| Formula | Space group | System | Functional | Remark | Result | experiment |
|---|---|---|---|---|---|---|
| RhV2Si2 | P4/mbm | - | HISS | - | DOS within ~0.2 eV of EF 0.407 states/eV per atom | - |
| GaBNP | P3m1 | -2.4% biaxial strain in the (0001) plane | DFT (PBEsol) | - | mean atomic volume 11.2 Å3/atom | - |
| gamma-TiCu | P4/nmm | -3% biaxial strain in the (110) plane | SevenNet-l3i5 (machine-learned potential) | without LO-TO splitting | ω_max(Γ) 292 cm^-1 | - |
| ZnCd3Mg2Te6 | C222 | - | DFT (PBEsol) | - | lowest zone-center optical phonon frequency (negative if imaginary) 36.76 cm^-1 | - |
| ordered Cd0.4Zn0.6O | R3m | - | PBE0 | - | calculated bandgap 2.16 eV | Cd0.4Zn0.6O (alloy, wurtzite, P63mc): optical gap 2.95 eV (direct, electrodeposited polycrystalline film, optical transmission) |
| Be4Se3O | P-43m | +2% [110] uniaxial strain, lateral dimensions fixed | DFT (PBEsol) | - | lowest zone-center optical phonon frequency (negative if imaginary) 142.5 cm^-1; average high-frequency dielectric constant 6.157; isotropically averaged refractive index n(λ → ∞) 2.481 | - |
| TaKO3 | Pm-3m | under uniaxial strain of -1% in the [111] direction | HSE06 hybrid DFT | - | mean atomic volume 12.6 Å3/atom | unstrained TaKO3 (Pm-3m): volume 12.69 Å³/atom (298 K, diffraction) |
| ordered Lu2Te0.5S2.5 | Pm | - | vdW-DF2 | doubtful | harmonic mean of the directional hole effective masses 0.658 m0 | - |
| AlBaBO3F2 | P63/m | - | r2SCAN meta-GGA | - | formation energy from the elements -3.45 eV/atom | - |
| VWMo2Si8 | P4/mmm | - | HSE06 hybrid DFT | - | bulk elastic modulus 223 GPa | - |
| SnGeSi6 | Pm | - | r2SCAN meta-GGA | - | shortest Ge–neighbor distance in the first coordination shell 2.415 Å; longest Ge–X distance (X = first-shell neighbor) 2.613 Å | - |
| SrPH | R3m | - | PBEsol+D3 | without LO-TO splitting | ω_max(Γ) 2069 cm^-1 | - |